Calculated properties

formula, symmetry, system, theory, theoretical band gap [eV], experiment
C15 YRh2, -, -2.25% biaxial strain in the (001) plane, PW91, 0.00, -
In3GaAs4, P3m1, on the lattice of In3GaP4, DFT (PBEsol), 0.00, "unstrained In0.75Ga0.25As (alloy, F-43m): band gap = 0.57 eV (12 K, band-to-band photoluminescence peak)"
K2SbNbO6, Fm-3m, -, HSE06@PBE, 4.26, -
CaZnNI, R3m, -, HSE06@PBE, 0.91, -
PtIr7Ge7Si, Cm, -, DFT (PBE), 0.00, -
ZnSiSb2, P4/mmm, -, r2SCAN meta-GGA, 0.00, -
rutile vanadium(IV) oxide, P42/mnm, -, PW91, 0.00, VO2 (P21/c): band gap = 0.7 eV (300 K)
NaCl-type stannous sulfide, -, -1% biaxial strain in the (001) plane, DFT (PBE), 0.00, "unstrained SnS (Pnma): band gap = 1.08 eV (300 K, optical absorption)"
hexagonal cadmium(II) telluride, P63mc, -, PBE+D4, 0.75, "CdTe (wurtzite, P63mc): band gap = 1.53 eV (nanostructure, micro-photoluminescence)"
NaLaZn2Cd2P4, Pm, +1% uniaxial strain along [010], HSE06@PBE, 1.26, -
IrCuAl, P3m1, on the lattice of CoCuAl, DFT (PBE), 0.00, -
PtSe, P42/mmc, on the lattice of PtS, HSEsol, 1.30, -